First-principles data

## Cu2CrBr6 (space group R-3, No. 148)
rVV10 results
volume: 24.6 A^3/atom

## Ba2Ag2PAs (space group Amm2)
DFT (PBEsol) results
volume: 25.9 A^3/atom

## TiNi6In (space group P4/mmm, No. 123)
PET-OMat-S (machine-learned potential) results
E_f: -0.28 eV atom⁻¹

## Pb2O3 (lead sesquioxide) (space group P2_1/c, No. 14)
DFT (r2SCAN) results
volume: 15.6 A^3/atom
expt.: volume = 15.28 Å³/atom (diffraction)

## TiSe2Br2 (space group C2/m, No. 12)
BEEF-vdW results
remark: without LO-TO splitting
highest phonon wavenumber at q = 0 (without LO–TO splitting): 331 cm⁻¹

## Pb2ClF5 (space group I4mm, No. 107)
SevenNet-0 (machine-learned potential) results
lowest ω_opt(Γ) (< 0 if imaginary): -66.81 cm⁻¹

## TiSiO4 (titanium orthosilicate) (space group I-4m2, No. 119)
MACE-MPA-0 (machine-learned potential) results
bulk modulus K: 207 GPa

## Sn3GeO8 (space group P-4m2), at 2.5 GPa
PET-MAD-S 1.6+D3(BJ) (machine-learned potential) results
volume: 12.6 A^3/atom

## S (space group P3221), +1.5% uniaxial strain along [0001]
rVV10 results
remark: doubtful: it relaxed to a cell whose proportions differ from the given one's by over 8%
lowest ω_opt(Γ) (< 0 if imaginary): 11.41 cm⁻¹

## Na3AsS4 (sodium thioarsenate) (space group Pmn2_1, No. 31)
r2SCANh+SOC results
volume: 26.9 A^3/atom

## HfPdIn (space group P6_3/mmc, No. 194)
MACE-MPA-0 (machine-learned potential) results
bulk modulus K: 130 GPa

## D03 Fe3Ga (space group Fm-3m, No. 225), at 2 gigapascals
WC results
net spin moment: 1.54 μ_B/atom